crystal & space group & case & method & remark & result & experimental value \\
\hline
Cu2CdGeSe2S2 & P1 & - & GW (G0W0 from r2SCAN) & - & calculated bandgap energy 0.76 eV & - \\
BaZrF6 & Cmme & +3% biaxial strain in the (001) plane & DFT (LDA) & doubtful: it relaxed to a cell whose proportions differ from the given one's by over 8%; without LO-TO splitting & highest optical phonon frequency at Γ 557 cm⁻¹ & - \\
CuAl2-type NiTa$_2$ & - & +2% biaxial strain parallel to (100) & DFT-HSE06 & - & average volume per atom 15.8 A^3/atom & unstrained NiTa2 (I4/mcm): volume 15.69 Å³/atom (diffraction) \\
orthorhombic Al$_2$GaNP$_2$ & Imm2 & - & vdW-DF2 & doubtful & hole effective mass m$_h$* harmonically averaged over directions 0.602 m_e & - \\
β-AuTi$_3$ & Pm$\bar{3}$n & - & MACE-MPA-0 (machine-learned potential) & - & average volume per atom 16.5 A^3/atom & volume 16.54 Å³/atom (diffraction) \\
CaO2 & C2/c & - & AM05 & - & calculated bandgap energy 3.02 eV & - \\
cubic AlV$_6$Sb & Pm$\bar{3}$ & - & AM05 & - & electronic DOS in a window of about ±0.2 eV centered on the Fermi energy 1.618 states/eV per atom & - \\
CoCuTi2 & Imm2 & - & DFT-HSE06 & - & calculated bandgap energy 0.00 eV & - \\
tetragonal Al$_3$Ga$_2$Sb$_5$ & I$\bar{4}$m2 & - & DFT (LDA) & - & calculated bandgap energy 0.51 eV & - \\
cubic WCaSrBaO$_6$ & F$\bar{4}$3m & - & DFT-HSE06 & - & calculated bandgap energy 4.28 eV & - \\
AgIn2GaF6 & P-3m1 & - & DFT-r2SCAN & - & enthalpy of formation -2.08 eV/atom & - \\
orthorhombic Rh$_5$Ti & Cmmm & 15 GPa & DFT-r2SCAN & - & electronic DOS in a window of about ±0.2 eV centered on the Fermi energy 0.955 states/eV per atom & - \\
NbMoGe2 & Imm2 & - & AM05 & - & electronic DOS in a window of about ±0.2 eV centered on the Fermi energy 0.629 states/eV per atom; Fermi-surface average of v$_F$ 3.024 10⁵ m/s & - \\
tetragonal LiPtTi$_4$ & P4/mmm & -1.6% biaxial strain parallel to (110) & DFT-r2SCAN & without LO-TO splitting & highest optical phonon frequency at Γ 407 cm⁻¹ & - \\
trigonal V$_2$HfBaO$_8$ & P$\bar{3}$m1 & - & DFT (LDA) & doubtful & hole effective mass m$_h$* harmonically averaged over directions 2.026 m_e & - \\
kesterite-type SnZnCu$_2$Se$_4$ & - & - & r2SCAN+rVV10 & - & average volume per atom 22.8 A^3/atom & SnZnCu2Se4 (I-42m): volume 22.93 Å³/atom (diffraction) \\